Simulation summary

crystal	space group	system	method	remark	calculated band gap [eV]	measured
rhombohedral Mg₂O₆SiZr	R3	-	PBEsol0	-	7.06	-
trigonal S₃SeW₂	P3m1	4.5 GPa	PBEsol0	-	1.67	-
hexagonal AlInS₃	P6₃/mmc	uniaxially strained by +1% along [11-20]	HSE06@PBE	-	2.14	-
GaScO3	Cm	+5.4% shear strain between [001] and [010]	r2SCAN	-	3.50	-
orthorhombic BaO₃Ti	-	uniaxially strained by -2.4% along [100]	GW (G0W0 from PBE)	-	4.32	unstrained BaO3Ti (P4mm): band gap 3.25 eV
orthorhombic HfSi₄TaTi₂	Pmmm	-	revPBE	-	0.00	-
orthorhombic Pt₁₀Sn₃Zn₃	Amm2	(100) in-plane biaxial strain of -2.4%	PBEsol	-	0.00	-
orthorhombic B₃GaN₃P	Pmm2	2 GPa	HSE06@PBE	-	2.51	-
KBiHf2O6	Pmm2	+1.5% uniaxial strain along [100]	PBEsol	-	3.25	-
ilmenite-type LiNbO₃	-	(0001) in-plane biaxial strain of -0.75%	HSE06@PBE	-	5.87	unstrained LiNbO3 (R3c): optical gap 3.72 eV (single crystal, nominally pure, congruent composition (Li-deficient), optical transmission edge)
trigonal Al₂C₄Ta₃Ti₃	P3m1	(10-10) in-plane biaxial strain of +0.5%	PBE	-	0.00	-
orthorhombic BaNiSTe	Pmm2	-	SCAN	-	0.00	-
trigonal Al₃Ga₅Se₈	P3m1	(0001) in-plane biaxial strain of +1%	PBE+D3(BJ)	-	0.95	-
trigonal LiS₆W₃	P-3m1	-	GFN1-xTB (tight binding)	-	0.00	-
ClCrO	-	nanosheet	HSE06	-	3.36	-
1T-HfSe₂	-	-	HSE03	-	0.71	band gap 1.1 eV
orthorhombic BaO₆SrTi₂	Imm2	-	HSE06	-	3.59	Ba0.5Sr0.5TiO3 (alloy, Pm-3m): optical gap 3.05 eV (film, spin-coated at 5500 rpm on Si, annealed at 850 C, Tauc plot from reflectance)
tetragonal MgO₄Sn₂Zn	I4mm	-	HSE06@PBE	-	2.28	-
NaLiH2	P4/mmm	+1% biaxial strain in the (001) plane	GW (G0W0 from PBE)	-	5.73	-
trigonal Ge₂SiSn	P3m1	-	LAK	-	0.00	-
orthorhombic GeNi₂Si	Pmc2₁	-	LAK	-	0.00	-
orthorhombic CaMgSi	Pnma	uniaxially strained by +1.6% along [001]	HSE06	doubtful: the step to a band edge, which was taken from another method's bands, may not hold here	0.30	unstrained CaMgSi (Pnma): band gap 0.26 eV (photoemission)
rutile SnO2	P42/mnm	+1.5% biaxial strain in the (001) plane, other dimensions held	LAK	-	1.40	unstrained SnO2 (P42/mnm): band gap 3.5 eV (approximate)
alpha-BrNTi	-	uniaxially strained by -1.5% along [001]	GLLB-SC	-	1.62	-